First-principles data

compound  symmetry  case  method  remark  result  experimental value
wurtzite ZnTe  P63mc  started as wurtzite  PBEsol+D3  -  calculated band-gap energy 1.46 eV  ZnTe (P63mc): band gap 2.3 eV (nanostructure, micro-photoluminescence of single nanowires at room temperature)
ZrNiGe  P4/nmm  -  r2SCAN meta-GGA  -  mean atomic volume 15.8 Å³/atom  -
Sr2MnO3  C2/c  biaxial ε∥ = +1%, (001) plane  DFT (PBEsol)  not the ground state; doubtful  directionally averaged hole effective mass (harmonic mean) 2.606 m_e  -
BaAl2S4  I422  -  vdW-DF2  without LO-TO splitting  highest-frequency Γ mode without LO–TO splitting 481 cm^-1  -
Ru2CoPt4Al  P4/mmm  -  DFT (PBEsol)  not the ground state  C13 196.8 GPa; C33 382.1 GPa; C44 145.1 GPa; max. atomic spin moment ms 1.811 Bohr magnetons; νH 0.300; longitudinal sound velocity vl (polycrystalline) 5.190 km/s  -
MnZnSc4Se8  F-43m  -  mBJ  -  directionally averaged hole effective mass (harmonic mean) 0.455 m_e; max. atomic spin moment ms 4.227 Bohr magnetons  -
Ba2SrAlO  P4/mmm  -  r2SCAN meta-GGA  -  mean atomic volume 31.1 Å³/atom  -
Cs2SnF6  Fm-3m  -  r2SCAN meta-GGA  -  mean atomic volume 21.2 Å³/atom  -
Cs2PuO2Cl4  C2/m  -  r2SCAN meta-GGA  -  max. atomic spin moment ms 2.279 Bohr magnetons  -
MgBe2Zn2S5  R3m  biaxial ε∥ = -2%, (10-10) plane  HSE06 hybrid DFT  -  lattice constant c 45.03 Å; density ρ 3.129 g/cm^3; average nearest-neighbor distance 2.196 Å; shortest Be–neighbor distance in the first coordination shell 2.059 Å; distance from beryllium to the furthest atom in its first coordination sphere 2.253 Å; perpendicular strain ε⊥ along the (10-10) normal 1.773 %  -
RbK3Ga4H4  Pm  -  r2SCAN meta-GGA  doubtful  average nearest-neighbor distance 2.058 Å  -
PbGe3Se6  Pm  shear strain of +2.25% between the [100] and [010] directions  r2SCAN+rVV10  doubtful  total energy per atom referenced to zero strain 1.015 meV per atom  -
MnCoNi6  Pmm2  +0.75% uniaxial deformation along [001]  DFT (PBEsol)  -  a 4.004 Å; lattice parameter b 4.920 Å; lattice constant c 4.321 Å; density ρ 9.092 g/cm^3; average nearest-neighbor distance 2.435 Å; shortest Co–neighbor distance in the first coordination shell 2.445 Å  -
Cr4Mo  R-3m  -  PET-OMat-S (machine-learned potential)  -  C44 125.0 GPa; νH 0.285; longitudinal sound velocity vl (polycrystalline) 6.628 km/s; transverse elastic wave velocity in the polycrystal 3.637 km/s; Debye temperature from elastic constants 520.2 K  -
C14H8Se2  P2_1/c  -  HSE06+D3(BJ)  -  bulk modulus B0 11 GPa  -
NbCoNiAl  P-43m  -  WC  doubtful  electronic DOS in a window of about ±0.4 eV centered on the Fermi energy 0.756 states/eV per atom  -